DFT results

[DFT (PBE)] MnFePtNi5 [P4/mmm], -3% biaxial strain in the (100) plane: calculated band gap = 0.00 eV
[RPBE] Bi2BrICl4, sheet, +1% biaxial strain in its plane: calculated band gap = 2.99 eV
[DFT-LDA] rock salt HfN, -3% uniaxial strain along [001]: calculated band gap = 0.00 eV; vs observed: unstrained HfN (Fm-3m): band gap = 0 eV (a metal, no gap)
[DFT (PBEsol)] MnNi3B2C2 [P-6m2]: calculated band gap = 0.00 eV
[HSE06@PBE] B6Sb5N [P31m]: calculated band gap = 0.91 eV
[r2SCAN meta-GGA] MoWS2Se2 [P3m1]: calculated band gap = 0.46 eV; vs observed: MoWS2Se2 (alloy, P63/mmc): optical gap = 1.74 eV (nanostructure, UV-Vis absorbance)
[vdW-DF] CuF (copper fluoride) [I4/mmm]: calculated band gap = 0.00 eV
[GW (G0W0@PBE)] Ga2AlPAs2 [Imm2]: calculated band gap = 1.94 eV
[GW (G0W0@PBE)] ZrGeO4 [Cmmm]: calculated band gap = 2.76 eV
[r2SCAN meta-GGA] AlSb (aluminum antimonide) [Pmmn], -1.6% biaxial strain in the (100) plane: calculated band gap = 0.00 eV; vs observed: unstrained AlSb (F-43m): band gap = 1.63 eV (300 K)
[DFT (PBEsol)] GeSi5N8 [Pm], +1% uniaxial strain along [010]: calculated band gap = 3.63 eV
[HSE03] SnSe (tin selenide), 2D sheet, -1% biaxial strain in its plane (remark: doubtful: the k-points may have missed a band edge, or a crossing of bands): calculated band gap = 1.01 eV
[PBE0@PBE] AlPN2 [R3m]: calculated band gap = 1.48 eV
[GLLB-SC] PbSnS2 (lead tin sulfide), 2D sheet, +0.75% biaxial strain in its plane: calculated band gap = 2.63 eV
[DFT (PBEsol)] Ba4HfO6 (barium hafnium oxide) [R-3c], +1% uniaxial strain along [0001]: calculated band gap = 3.13 eV
[mBJ] hexagonal InGaO3, at 3 GPa: calculated band gap = 3.88 eV; vs observed: InGaO3 (β-Ga2O3 type, C2/m) at ambient pressure: band gap = 3.3 eV (approximate)